Simulation summary

Within OFR2, Ru2RhNi2Ga5 [R-3m] is found to have a reflectance R at λ = 589 nm of 47.52 %, an index of refraction at 589 nm of 2.789, an extinction coefficient at 589 nm of 2.627, an index of refraction at 193 nm of 2.525 and an extinction coefficient at 193 nm of 2.317. Within vdW-DF3-opt2, InB3N3P [No. 38] (pressurized to 2 GPa) is found to have a N(E) within ~0.2 eV of EF of 0.317 states/eV per atom. Y5NiTe4 [No. 87] was studied in WC, where its volume per atom equals 27 A^3/atom. Within r2SCAN-L, UAu2 [Cmmm] (+3% biaxial strain in the (001) plane) is found to have a net magnetization of 0.0 Bohr magnetons per atom. Within MACE-MPA-0 (machine-learned potential), Ta3WSi2C6 [P3m1] is found to have a Hill-averaged shear modulus GH of 55.45 GPa, a Young's modulus (Voigt–Reuss–Hill average) of 151.2 GPa, an elastic modulus C11 of 271.4 GPa, an elastic modulus C12 of 129.2 GPa, an elastic modulus C13 of 141.5 GPa and an elastic modulus C33 of 291.9 GPa. Within DFT (LDA), Sr2RuPbO6 [No. 123] (remark: doubtful: it includes the strain energy of another functional's geometry) is found to have a formation energy from the elements of -1.9 eV atom⁻¹. Within DFT (r2SCAN), CaNi2Pd2Al6 [Amm2] is found to have a N(E) within ~0.4 eV of EF of 0.361 states/eV per atom. La4Ti3O12 [No. 148] (pressurized to 12 GPa) was studied in PET-OMat-S+D3(BJ) (machine-learned potential), where its volume per atom equals 11 A^3/atom. Experiment gives La4Ti3O12 (R-3) at ambient pressure a volume of 12.33 Å³/atom (diffraction).